Compound  Symmetry  Case  Functional  Remark  Result  measured
Ni-Cu-In-Bi compound Ni$_{3}$CuInBi  P-6m2, #187  -  HSE06  -  frequency of the lowest Γ-point optical mode (negative values denote imaginary frequencies) -36.68 cm-1  -
Sc$_{3}$As$_{2}$Se  P6$_{3}$/mmc, #194  -  PBEsol  -  D(E) averaged from about 0.4 eV below to about 0.4 eV above E$_{F}$ 0.308 states/eV per atom  -
Fe-Ir compound Fe$_{3}$Ir  P4/mmm, #123  -  PET-OMat-S (machine-learned potential)  -  compression modulus 181 GPa  -
Co2NiPtAl4  Pmm2  -  r²SCAN  doubtful; without LO-TO splitting  ω$_{max}$(Γ) 376 cm-1  -
Ti5Se4  I4/m  at 2.5 GPa  HSE06  -  D(E) averaged from about 0.2 eV below to about 0.2 eV above E$_{F}$ 0.516 states/eV per atom  -
cobalt germanide Co$_{8}$Ge  I4/mmm, #139  -  OFR2  -  net magnetic moment μ 1.4 Bohr magnetons per atom  -
Ta-Zn compound TaZn$_{2}$  Fd-3m, #227  -  mBEEF  -  D(E) averaged from about 0.2 eV below to about 0.2 eV above E$_{F}$ 0.383 states/eV per atom  -
C$_{22}$H$_{14}$N$_{2}$  P2$_{1}$/c, #14  at a pressure of 1 GPa  PBEsol+D3  -  calculated lowest direct bandgap 1.830 eV  -
Nb-Fe compound Nb$_{2}$Fe$_{3}$  I4/mmm, #139  -  r²SCAN  -  net magnetic moment μ 1.0 Bohr magnetons per atom  -
Zr-Pt-Cu compound Zr$_{4}$PtCu  I422, #97  -  r²SCAN  -  cell length a 6.681 Å; unit-cell parameter c 5.285 Å; density 8.778 g/cm³; mean nearest-neighbour (NN) spacing 2.774 Å  -
Ga$_{5}$Sb$_{2}$AsTe$_{3}$  Pmm2, #25  -  HISS  -  calculated lowest direct bandgap 0.857 eV  -
Ti-Sn compound TiSn$_{4}$  Cmmm, #65  -  rVV10  -  atomic volume 27 Å3/atom  -
SrO4  C2/c  -  MS-PBEl  doubtful: it includes the strain energy of another functional's geometry  formation energy per atom -0.9 eV per atom  -
cesium potassium mercury antimonide Cs$_{2}$K$_{2}$HgSb$_{2}$  R-3m, #166  -  PBEsol  doubtful  static k value 9  -
lead selenide Pb$_{2}$Se$_{3}$  R-3c, #167  biaxially strained by +0.5% in the (0001) plane  rev-vdW-DF2  -  D(E) averaged from about 0.2 eV below to about 0.2 eV above E$_{F}$ 0.943 states/eV per atom; strain energy per atom 0.127 meV per atom; average in-plane stress (tensile positive) 0.203 GPa  -
Sn$_{3}$S$_{5}$Te  P3m1, #156  -  HSE06  -  calculated E$_{g}$ 0.0 eV  -
D019 WCo3  P63/mmc  -1.2% biaxial strain in the (0001) plane  HSEsol  doubtful  strain energy per atom 7.297 meV per atom; average in-plane stress (tensile positive) -8.983 GPa  -
zinc molybdenum oxide Zn$_{2}$MoO$_{4}$  C2/c, #15  -  GLLB-SC  doubtful: the cell may not be fully relaxed  calculated lowest direct bandgap 1.240 eV  -
zirconium tin sulfide Zr$_{2}$SnS$_{6}$  P-3m1, #164  -  HSE06  -  calculated lowest direct bandgap 2.476 eV  -
α-titanium aluminium carbide 312  -  -  vdW-DF-cx  -  D(E) averaged from about 0.4 eV below to about 0.4 eV above E$_{F}$ 0.325 states/eV per atom  -
ordered SnS$_{1.5}$Se$_{0.5}$  P-1, #2  biaxially strained by -2.4% in the (001) plane  r2SCAN+D3(BJ)  -  largest Se–ligand distance in the first coordination shell 2.696 Å; out-of-plane strain normal to (001) 1.136 %  -
La2GaAl2Pb  P-6m2  on the lattice of La2GaAl2Ge  PBEsol  -  D(E) averaged from about 0.2 eV below to about 0.2 eV above E$_{F}$ 0.412 states/eV per atom  -
auric chloride  P2$_{1}$/c, #14  at a pressure of 8 GPa  rev-vdW-DF2  -  atomic volume 20 Å3/atom  -
Ba4Bi2S  I4/mmm  at 1.5 GPa  PBEsol  doubtful: two programs disagree under PBEsol  CBM effective mass 0.34 m_e  -
yttrium iron indium sulfide Y$_{3}$FeInS$_{7}$  P6$_{3}$, #173  -  PET-OMat-S (machine-learned potential)  -  frequency of the lowest Γ-point optical mode (negative values denote imaginary frequencies) 57.61 cm-1  -
B4NPAs2  P-4m2  -  MACE-MPA-0 (machine-learned potential)  doubtful: it relaxed to a cell whose proportions differ from the given one's by over 8%  compression modulus 174 GPa  -
Al5NAs3Sb  Cm  -  PET-OMat-S (machine-learned potential)  -  shear modulus (VRH average) 31.12 GPa; VRH-averaged elastic modulus E 80.59 GPa; Poisson's ratio (Hill) 0.295; longitudinal sound velocity v$_{l}$ (polycrystalline) 5.400 km s⁻¹; transverse acoustic velocity v$_{T}$ in polycrystalline form 2.912 km s⁻¹; elastic Debye temperature θ$_{D}$ 343.2 K  -
radium strontium aluminum arsenide Ra$_{2}$SrAl$_{2}$As$_{4}$  C2/m, #12  -  PET-MAD-S 1.6 (machine-learned potential)  -  compression modulus 37 GPa  -
iron trigallide  P4$_{2}$/mnm, #136  -  PBEsol  -  CBM effective mass 0.89 m_e  -
gamma-MoC  P-6m2  +2% uniaxial strain along [1-100]  SCAN  -  calculated E$_{g}$ 0.0 eV  unstrained MoC (phase not stated): band gap = 0 eV (a metal, no gap)
CdI2-type hafnium(IV) selenide  -  -1.5% uniaxial deformation along [0001]  HSE06+D3  -  calculated lowest direct bandgap 2.237 eV; harmonic mean of the directional hole effective masses 0.260 m_e; strain energy per atom 0.592 meV per atom; σ (uniaxial, tension positive) -0.409 GPa  unstrained HfSe2 (1T, P-3m1): smallest direct gap = 2.02 eV (reflectivity)
TaSn2Pt2Se10  P-3m1  +1.6% uniaxial strain along [1-100]  rVV10  -  D(E) averaged from about 0.4 eV below to about 0.4 eV above E$_{F}$ 0.303 states/eV per atom; strain energy per atom 1.750 meV per atom; σ (uniaxial, tension positive) 1.459 GPa  -